Computed values

intermetallic AuAl3 (#194) by r2SCAN meta-GGA -> volume 18 Å^3/atom
ZnSiN2 (#160) by PBE+D3(BJ) -> bulk modulus B 178 GPa
α′-InAg3 (#221), under biaxial strain of -1% in the (001) plane by PBEsol+D3(BJ) (remark: doubtful: the k-mesh, or the interpolation on it, may be too coarse) -> strain energy per atom -0.093 meV atom⁻¹, direction-averaged in-plane stress σip (positive for tension) -0.206 GPa
MoAlB MAB phase (Cmcm) by DFT (PBEsol) -> average DOS within approximately ±0.2 eV of the Fermi level 0.234 states/eV per atom, arithmetic mean of the Voigt and Reuss shear moduli 150.2 GPa, aggregate Young's modulus Y (VRH) 367.3 GPa, Poisson's ratio from the Hill-averaged bulk and shear moduli 0.223, longitudinal acoustic velocity (polycrystalline average) 8.082 km/s, S-wave velocity of the polycrystalline material 4.826 km/s; vs expt.: shear modulus 151.2 GPa (layered orthorhombic MoAlB, ceramic, 300 K, resonant ultrasound spectroscopy), Young's modulus 372.9 GPa (layered orthorhombic MoAlB, ceramic, 300 K, resonant ultrasound spectroscopy)